{"compound": "trigonal MgZn3S4", "space_group": "#156", "method": "PBEsol", "E_form [eV atom⁻¹]": -1.0}
{"compound": "PtMn", "space_group": "P4/mmm", "system": "+0.75% uniaxial strain along [100]", "method": "PBEsol", "remark": "doubtful: the run may have ended in a false, metastable or unconverged electronic or spin state", "N(E) within ~0.4 eV of EF [states/eV per atom]": 0.625, "largest single-site spin moment (m_max) [Bohr magnetons]": 3.519, "experiment": "unstrained PtMn (P4/mmm): ordered moment = 4.3 μB (powder, for Mn, 295 K, neutron diffraction)"}
{"compound": "trigonal In3Ag2Co2Sb3", "space_group": "#156", "system": "at 4 GPa", "method": "HSE12s", "N(E) within ~0.2 eV of EF [states/eV per atom]": 0.337}
{"compound": "orthorhombic MnCoNi2", "space_group": "#47", "system": "-0.75% biaxial strain in the (001) plane", "method": "LDA", "N(E) within ~0.4 eV of EF [states/eV per atom]": 1.383, "largest single-site spin moment (m_max) [Bohr magnetons]": 2.489}
{"compound": "orthorhombic VMnCoCu", "space_group": "#47", "method": "PBEsol", "remark": "doubtful", "mean atomic volume [Å³/atom]": 11}
{"compound": "monoclinic Sn4GeSi3", "space_group": "#8", "method": "SevenNet-0 (machine-learned potential)", "polycrystalline shear modulus in the Voigt-Reuss-Hill approximation [GPa]": 13.65, "VRH-averaged elastic modulus E [GPa]": 37.54, "Hill-averaged Poisson ratio": 0.375, "hardness (Vickers, empirical estimate) [GPa]": 2.062, "vL (polycrystal) [km/s]": 3.818, "polycrystalline transverse sound velocity [km/s]": 1.709}
{"compound": "tetragonal Bi5GeS4", "space_group": "#87", "method": "r2SCAN", "computed electronic band gap [eV]": 0.0}
{"compound": "orthorhombic TlPbBr3", "space_group": "#62", "method": "N12-SX", "computed minimum direct energy gap [eV]": 3.664}